cubic LuTi7N8 in Fm-3m, No. 225 was studied in r2SCAN, where its mean atomic volume equals 10 Å3/atom.
Within r2SCAN, orthorhombic sodium thiocyanate in Pnma, No. 62 is found to have a crystal density of 1.80 g cm⁻³, an energy relative to competing phases of 59 meV atom⁻¹ and a cohesive energy per atom of 4.55 eV atom⁻¹. Experimentally, it has a density of 1.73 g/cm³.
Within r2SCAN, orthorhombic Nb3GaSi(210) surface in Cmmm, No. 65 is found to have a work function of 4.3 eV.
Co2MnAl in Fm-3m (double counting: fixed, kelvin: 600) was studied in r2SCAN+DMFT at 600 K with a fixed double counting, paramagnetic, where its band gap of the paramagnetic state from DMFT equals 0.0 eV, its largest screened local moment along one axis from paramagnetic DMFT equals 3.17 μB and its maximum instantaneous local moment along a single axis (DMFT) equals 3.41 μB.
Within the study of a defect in HSE06 (with r2SCAN's lattice and size correction), Cu incorporated on the Zn sublattice (CuZn) in olivine Er2ZnS4 (remark: 4f levels left out) is found to have a depth of the defect donor level from the conduction band edge (HSE06 hybrid functional) of 3.27 eV, a defect acceptor ionization energy EA − EV calculated with HSE06 of 0.88 eV and a deepest defect level from the nearest band edge (HSE06) of 0.88 eV.
Within the study of a defect (r2SCAN+rVV10, against HSE06's band edges, with one trapped carrier's self-interaction removed), As on Te's site in CdZn4Te5 in P3m1 is found to have a defect formation energy at mid-gap under the most favorable growth conditions of 0.05 eV.
Within r2SCAN+rVV10, cubic In3AlP4 in P-43m, No. 215 is found to have a formation energy of -0.4 eV atom⁻¹.
Within r2SCAN+rVV10, Ag3Sn2Si3P6 in I-43m is found to have a mean atomic volume of 20 Å3/atom. As measured, it has a volume of 19.60 Å³/atom (diffraction).
Within r2SCAN, D019 Fe3Ge is found to have a weighted surface energy γ̄ (Wulff shape) of 1.62 J/m^2, a fraction of the Wulff shape covered by the predominant {hkl} family of 46 %, an equilibrium morphology flatness of 1, an elongation of the equilibrium crystal shape of 1.17, an equilibrium crystal shape (ECS) sphericity Ψ of 0.93 and a 5 nm particle formation energy of 0.120 eV atom⁻¹.
cubic Ho3TlC(210) surface in Pm-3m, No. 221 was studied in r2SCAN+rVV10, where its work function equals 3.1 eV.
tetragonal YPd8Cu4 in I4/mmm, No. 139 was studied in r2SCAN, where its mean atomic volume equals 15 Å3/atom.
Within HSE06, triclinic Cu2InAlTeS3 in P1, No. 1 is found to have a computed bandgap energy of 1.7 eV.